First-principles data

SevenNet-0 (machine-learned potential) gives tetragonal intermetallic TiRhCu2Al8 in P422 (remark: doubtful: it relaxed to a cell whose proportions differ from the given one's by over 8%) an E_form of -0.35 eV atom⁻¹.
MACE-MPA-0+D3(BJ) (machine-learned potential) gives ZnSiO3 in Ibam (+3% biaxial strain in the (001) plane) (remark: doubtful: it relaxed to a cell whose proportions differ from the given one's by over 8%) a V/N of 13.3 A^3/atom. Experiment gives unstrained ZnSiO3 (C2/c) a volume of 11.05 Å³/atom (diffraction).
WC predicts that orthorhombic GaInPSb in Pmm2 has a lowest zone-center optical phonon frequency (negative if imaginary) of 51.29 cm⁻¹.
optB88-vdW predicts that SnSi4C5 in R3m has an electron effective mass of 0.31 m_e.
PBE predicts that cubic intermetallic BaHfAl4 in F-43m (biaxially strained by +2% in the (111) plane, cell otherwise fixed) (remark: doubtful) has a strain-induced change in total energy of 7.606 meV per atom.
PBE predicts that cubic perovskite PbSnO3 in Pm-3m has an electron effective mass of 0.22 m_e.
PBEsol gives Sc4AlN5 in R-3m (remark: doubtful: the gap is so narrow that the bands may be crossed or inverted) a theoretical bandgap energy of 0.07 eV.
PBEsol predicts that orthorhombic titanium boride (TiB) in Pnma (+1% isotropic strain within the (001) plane) has a V/N of 10.6 A^3/atom. Experiment gives unstrained TiB (Pnma) a volume of 10.67 Å³/atom (diffraction).